DFT (PBE) gives a (001) slab of body-centered cubic Mo (slab thickness = 6.3 Å) a surface energy of 3.20 J/m². When Mo (Im-3m) is measured, the mean surface energy is 1.96 J/m² (at melting point).

PBEsol+D3(BJ) predicts that a (001) slab of tetragonal NaBH₄ (P4₂/nmc) (slab thickness = 8.7 Å) has an ionization potential of 6.64 eV.

MACE-MPA-0 (machine-learned potential) predicts that a (112̄0) slab of trigonal ordered GaAs₀.₅Sb₀.₅ (P3m1) (slab thickness = 8.5 Å) has a surface energy of 0.38 J/m².

DFT (PBE) gives KLiNb2Se4 (P-3m1) a computed smallest direct gap of 1.362 eV.

MACE-MPA-0+D3(BJ) (machine-learned potential) predicts that orthorhombic Bi₂CdO₆ (Pmn2₁) has a volume of 14.6 Å³ per atom. Experimentally, Bi2CdO6 (P321) has a volume of 13.93 Å³/atom (diffraction).

DFT (PBEsol) gives a thin (110)-oriented layer of TaC (around 8 Å in thickness) a work function of 4.09 eV.

DFT (PBEsol) gives monoclinic ordered Sb₂S₁.₅Te₁.₅ (Cm) a volume of 27.5 Å³ per atom.

DFT (PBE) predicts that a neutral Li vacancy in Be2Li (Fd-3m) (48-atom cell) has a mean outward shift of the defect site's first shell of neighbours of -0.004 Å and a largest shift of a host atom of 0.034 Å.

DFT (PBE) gives a (001) slab of rocksalt PbS (slab thickness = 12.0 Å) a computed band gap of 1.36 eV. In experiments on bulk PbS (Fm-3m), the band gap is 0.41 eV (bulk).

HSE06 hybrid DFT predicts that rock-salt ZnO (Fm-3m) has a computed band gap of 2.67 eV. In the lab, ZnO (P63mc) shows a band gap of 3.4 eV (0 K).

DFT (PBE) predicts that an atomically thin sheet of orthorhombic ordered W₀.₅Mo₀.₅S₂ (Pmmn) (1 monolayer) has an ionization potential of 5.72 eV.

DFT (PBEsol) gives CrMoB4 (Immm) a formation energy of -0.34 eV per atom.

r2SCAN meta-GGA gives orthorhombic IrYC₂ (Amm2) (remark: doubtful: it includes the strain energy of another functional's geometry) a formation energy of -0.45 eV per atom.

r2SCAN meta-GGA predicts that gallium-site lead (Pb_{Ga}) in monoclinic GaNaK₂As₂ (C2/c) (sublattice concentration 1/4) has a lattice constant a of 9.507 Å, a lattice constant b of 15.00 Å, a lattice constant c of 6.730 Å, a mean distance from the doped site to its 4 nearest neighbours of 2.826 Å and a change in volume per atom of 3.966 %.

DFT (PBE) predicts that tetragonal Al₃NiRhPt (P4mm) has a lattice constant a of 2.963 Å, a lattice constant c of 9.208 Å, a density of 8.991 g/cm³, a mean distance to the nearest neighbour of 2.567 Å and a mean distance from Pt to its 14 nearest neighbours of 2.820 Å.

DFT (PBE) predicts that indium-site lead (Pb_{In}) (next to 1 As and 3 Sb) in trigonal ordered In₀.₅Ga₀.₅As₀.₅Sb₀.₅ (P3m1) (sublattice concentration 1/8) has a density of states within about 0.4 eV of the Fermi level of 0.128 states/eV per atom.

DFT-LDA predicts that a (001) slab of monoclinic ordered Hf₀.₅Ti₀.₅O₂ (P2₁) (slab thickness = 5.0 Å) has an ionization potential of 5.01 eV.

MACE-MPA-0 (machine-learned potential) predicts that a (100) slab of orthorhombic PdPtGeSi (Pmn2₁) (slab thickness = 7.2 Å) has a surface energy of 1.22 J/m².

RPBE gives Zn substituting for B in PbB2GeO6 (R-3) (1 in 8) (remark: doubtful: it includes the strain energy of another functional's geometry) a substitution energy of 5.17 eV.

DFT (PBE) gives rhombohedral Bi₂GaScO₆ (R3) a density of 7.809 g/cm³, a mean distance to the nearest neighbour of 2.075 Å, a lattice constant a of 5.686 Å, a lattice constant c of 14.32 Å, a mean distance from Sc to its 6 nearest neighbours of 2.135 Å and a mean distance from Ga to its 6 nearest neighbours of 2.046 Å.

PET-OMAD-S+D3(BJ) (machine-learned potential) predicts that monoclinic ordered BiSbS₁.₅Te₀.₅Se (Cm) has a volume of 24.6 Å³ per atom.

DFT (PBE) predicts that a (112̄0) slab of rhombohedral BiNi₂Y₂Sb (R3m) (slab thickness = 4.5 Å) has an ionization potential of 3.48 eV.

r2SCAN meta-GGA gives trigonal VTiHfN₃ (P3m1) a density of states within about 0.4 eV of the Fermi level of 0.506 states/eV per atom.

DFT (PBEsol) predicts that rutile GeO₂ (P4₂/mnm) has a formation energy of -1.79 eV per atom. Experiment gives it a formation enthalpy of -580.1 kJ/mol (298.15 K).